Computed values

Ga3S3Sb (space group Cm) by DFT (r2SCAN) (remark: without LO-TO splitting) → highest phonon wavenumber at q = 0 (without LO–TO splitting) 388 cm^-1
CH2As4 (space group Pm) by vdW-DF3-opt1 (remark: without LO-TO splitting) → highest phonon wavenumber at q = 0 (without LO–TO splitting) 2968 cm^-1
AlCo3Ti2 (space group R-3m) by hybrid DFT (HSE06) (remark: without LO-TO splitting) → highest phonon wavenumber at q = 0 (without LO–TO splitting) 525 cm^-1
CsF6HfTl (space group P312) by DFT (r2SCAN) (remark: without LO-TO splitting) → highest phonon wavenumber at q = 0 (without LO–TO splitting) 576 cm^-1
Cu2HgSSe3Si (space group Cm) by DFT (PBEsol) (remark: without LO-TO splitting) → highest phonon wavenumber at q = 0 (without LO–TO splitting) 454 cm^-1
CsCl-type strontium oxide by DFT (PBEsol) (remark: without LO-TO splitting) → highest phonon wavenumber at q = 0 (without LO–TO splitting) 114 cm^-1 [measured: SrO (Fm-3m): highest zone-centre phonon 224 cm⁻¹]
CaCuP (space group P63/mmc) by AM05 (remark: without LO-TO splitting) → highest phonon wavenumber at q = 0 (without LO–TO splitting) 316 cm^-1
As2Ga3Sb (space group P3m1) by DFT (PBEsol) (remark: without LO-TO splitting) → highest phonon wavenumber at q = 0 (without LO–TO splitting) 256 cm^-1